{"formula": "anatase-type SnO2", "sg": "I4_1/amd", "case": "-4.5% biaxial strain in the (100) plane", "xc": "HSE06@PBE", "calculated smallest direct gap [eV]": 4.327, "observed": "SnO2 (P42/mnm): band gap 3.6 eV (n-type)"}
{"formula": "WSe3", "sg": "P6/mmm", "xc": "TPSS", "remark": "doubtful: it includes the strain energy of another functional's geometry", "energy relative to the P-421m structure [meV/atom]": 146.6}
{"formula": "Ba2MnMoO6", "sg": "Fm-3m", "case": "+3% biaxial strain in the (001) plane", "xc": "DFT (PBEsol)", "density [g/cm³]": 6.487, "mean distance to the nearest neighbour [Å]": 2.131, "shortest distance from Mn to its first shell of neighbours [Å]": 1.963, "longest distance from Mn to its first shell of neighbours [Å]": 2.178, "strain normal to the (001) plane [%]": -2.506}
{"formula": "HfSSe", "case": "two-dimensional crystal", "xc": "DFT (PBE)", "mean in-plane Young's modulus of the sheet [N/m]": 71.57}
{"formula": "In2GaAlO6", "sg": "R3", "xc": "SevenNet-0 (machine-learned potential)", "shear modulus (Hill average) [GPa]": 67.86, "Young's modulus (Hill average) [GPa]": 177.8, "elastic constant C11 [GPa]": 296.8, "elastic constant C12 [GPa]": 140.1, "elastic constant C13 [GPa]": 89.24, "elastic constant C33 [GPa]": 211.4}
{"formula": "KBiZr2O6", "sg": "Pmm2", "xc": "DFT (PBE)", "lattice constant a [Å]": 4.144, "lattice constant b [Å]": 8.415, "lattice constant c [Å]": 4.252, "density [g/cm³]": 5.897, "mean distance to the nearest neighbour [Å]": 2.157}
{"formula": "SrCaCu2Sb2", "sg": "P-3m1", "xc": "PET-OMat-S (machine-learned potential)", "remark": "without LO-TO splitting", "highest zone-center phonon frequency [cm⁻¹]": 185}
{"formula": "GeSi2", "sg": "P-3m1", "case": "-2.4% uniaxial strain along [1-100]", "xc": "GW (G0W0@PBE)", "calculated band gap [eV]": 0.66}
{"formula": "PbSnF4", "sg": "C222_1", "case": "-1% biaxial strain in the (010) plane", "xc": "r2SCAN meta-GGA", "calculated band gap [eV]": 3.52, "observed": "unstrained PbSnF4 (fluorite, Fm-3m): band gap 3.5 eV (quenched to room temperature)"}
{"formula": "GeSi3O8", "sg": "P-4m2", "case": "at 9 GPa", "xc": "SevenNet-0 (machine-learned potential)", "volume [Å³ per atom]": 17.1}
{"formula": "Ni4NbGe3", "sg": "Pm", "xc": "DFT-LDA", "density [g/cm³]": 8.896, "mean distance to the nearest neighbour [Å]": 2.354, "lattice constant a [Å]": 4.897, "lattice constant b [Å]": 3.915, "lattice constant c [Å]": 5.362, "β of the conventional cell [°]": 97.87}
{"formula": "PbHfO2S", "sg": "P4/mmm", "xc": "HSE06@PBE", "calculated smallest direct gap [eV]": 2.014}
{"formula": "CaF2", "sg": "Fm-3m", "xc": "r2SCAN meta-GGA", "formation energy [eV per atom]": -4.23, "observed": "formation enthalpy -1215 kJ/mol (298.15 K)"}
{"formula": "ScB5N6", "sg": "P-62m", "case": "on the lattice of AlB5N6", "xc": "rev-vdW-DF2", "mean electron effective mass [electron masses]": 0.71}
{"formula": "In3GaSe3S", "sg": "P3m1", "case": "-4.5% biaxial strain in the (0001) plane, other dimensions held", "xc": "B3LYP", "calculated smallest direct gap [eV]": 2.323}
{"formula": "CrVO4-type PVO4", "sg": "Cmcm", "case": "-1.2% uniaxial strain along [100]", "xc": "DFT (PBE)", "remark": "not the ground state", "largest spin moment on one atom [μB]": 1.505, "energy relative to the unstrained cell [meV/atom]": 1.078, "uniaxial stress, positive in tension [GPa]": -2.597, "observed": "PVO4 (Cmcm): ordered moment 0.8 μB (for V, at 2 K, by neutron diffraction, on a powder)"}
{"formula": "Ba3Sc2O6", "sg": "I4/mmm", "xc": "HSEsol", "calculated band gap [eV]": 3.38}
{"formula": "Y2TaNbO8", "sg": "P2", "case": "at 12 GPa", "xc": "DFT (PBEsol)", "volume [Å³ per atom]": 11.3}
{"formula": "Zr3HfO8", "sg": "P4/mmm", "case": "at 1.5 GPa", "xc": "r2SCAN meta-GGA", "hole mass (harmonic mean over directions) [m_e]": 0.718}
{"formula": "Mo2S3Te", "sg": "P3m1", "case": "-4.5% biaxial strain in the (0001) plane, other dimensions held", "xc": "vdW-DF2", "mean electron effective mass [electron masses]": 0.51}
{"formula": "TiNiGe", "sg": "P4/nmm", "xc": "DFT (PBE)", "volume [Å³ per atom]": 14.3}
{"formula": "Hf2SnS3Se3", "case": "two-dimensional crystal", "xc": "HSE06 hybrid DFT", "remark": "doubtful", "ionization potential [eV]": 6.67}
{"formula": "ZrTa7Si8", "sg": "Pmmm", "xc": "DFT-LDA", "density of states within about 0.4 eV of the Fermi level [states/eV per atom]": 0.408}
{"formula": "TlBi", "sg": "Pm-3m", "xc": "DFT (PBEsol)", "volume [Å³ per atom]": 29.5}